First-principles data

At the optB88-vdW level, Hf4ZrS6Se4 in P3m1 (at 0.5 gigapascals) shows a theoretical band gap of 0.57 eV.
According to TASK, BaLaS2H in P4/nmm (fixed BaLaS2F cell) has a theoretical band gap of 1.10 eV.
According to HSE06, columbium in Im-3m (+1.6% (110) biaxial strain) has a volume of 17.8 Å³ per atom. Measurements on unstrained Nb (Im-3m) find a volume of 18.07 Å³/atom (diffraction).
At the PET-MAD-S 1.6+D3(BJ) (machine-learned potential) level, C8H7NO2 in P21 shows a lowest optical phonon at the zone centre (negative if imaginary) of 48.91 cm⁻¹.
According to r2SCAN, Mg8SSe7 in P3m1 has a volume of 25.7 Å³ per atom.
According to r2SCAN, Ti2Ni5 in R-3m has a density of states within about 0.2 eV of the Fermi level of 0.996 states/eV per atom, a spin polarisation near the Fermi level of -40.31 % and a largest spin moment on one atom of 0.823 μB.
At the r²SCAN+D4 level, Al2SeSCl2 in Pm (-1.2% uniaxial strain along [010]) shows an onset of strong absorption (10 per μm) of 5.010 eV, a reflectance at 589 nm of 12.15 %, a refractive index at 589 nm of 2.070, an extinction coefficient at 589 nm of 0.000, a refractive index at 193 nm of 2.759 and an extinction coefficient at 193 nm of 1.578.
At the evGW0@r²SCAN level, MgZn3SeTe3 in R3m shows a theoretical smallest direct gap of 2.835 eV.